First-principles data

Formula & Symmetry & Case & Theory & Remark & Calculated band gap [eV] & experiment \\
\hline
Ca$_{2}$Si$_{5}$N$_{8}$ & Cc & - & DFT-HSE06 & - & 4.67 & optical gap 4.44 eV (monoclinic) \\
NaAlO2 & Pna21 & - & DD-RSH-CAM & - & 8.49 & - \\
Ba$_{3}$Sc$_{4}$O$_{9}$ & R$\bar{3}$m & - & DD-r²SCANH with spin-orbit coupling & - & 5.85 & - \\
Y4InTe3 & Pm-3m & - & r²SCAN+rVV10 & - & 0.00 & - \\
NiIn$_{15}$Se$_{16}$S$_{8}$ & Cm & - & DFT-HSE06 & - & 1.25 & - \\
HgInAsSe & R3m & - & DFT-HSE06 & - & 0.18 & - \\
CdSnSbP & Cc & - & DFT-HSE06 & - & 0.54 & - \\
Ca7AgV8O16 & C2 & - & DFT-HSE06 & - & 1.64 & - \\
AgHg$_{2}$GaS$_{4}$ & I$\bar{4}$2m & - & DFT-HSE06 & - & 1.22 & - \\
Ti$_{3}$ON & Imm2 & - & DFT (LDA) & - & 0.00 & - \\
Na2HPO3·5H2O & Pmn21 & - & GW (G0W0 from r²SCAN) & - & 9.01 & - \\
CaPb2TeO6 & R-3 & - & DFT-HSE06 & - & 4.29 & - \\
La$_{8}$TiIr$_{24}$Ga$_{15}$ & Cmm2 & - & DFT-r2SCAN & - & 0.00 & - \\
Sr4Mg4HgCo3(PO4)8 & P1 & - & r²SCANh & - & 3.45 & - \\
In$_{4}$HfSe$_{8}$ & R3m & - & DFT-HSE06 & - & 1.07 & - \\
Sc$_{4}$In$_{2}$O$_{9}$ & P$\bar{3}$c1 & - & DFT-HSE06 & - & 5.47 & - \\
LaYTe$_{3}$ & Cmcm & - & DFT-HSE06 & - & 0.60 & - \\
cubic PdSe$_{2}$ & - & - & r²SCAN+rVV10 & - & 0.00 & PdSe2 (layered pentagonal, Pbca): band gap 0.49 eV (300 K, photoconductor spectral response) \\
ordered Mg$_{0.2}$Zn$_{0.8}$Se & I$\bar{4}$ & - & DFT-HSE06 & - & 2.65 & - \\
Ca$_{3}$Al$_{2}$Si$_{3}$O$_{12}$ & Ia$\bar{3}$d & start: r²SCAN & GW (G0W0 from r²SCAN) & - & 8.56 & - \\
InGa3O6 & Cm & - & DFT-r2SCAN & - & 2.29 & (In0.25Ga0.75)2O3 (alloy): band gap 4.55 eV (film) \\
Na$_{2}$FeF$_{5}$ & C2/c & - & DFT-HSE06 & - & 5.01 & - \\
NdCuSb2 & P4/nmm & - & DFT-r2SCAN & 4f levels left out & 0.00 & - \\
AuSCN & R3m & - & DFT-r2SCAN & - & 1.38 & - \\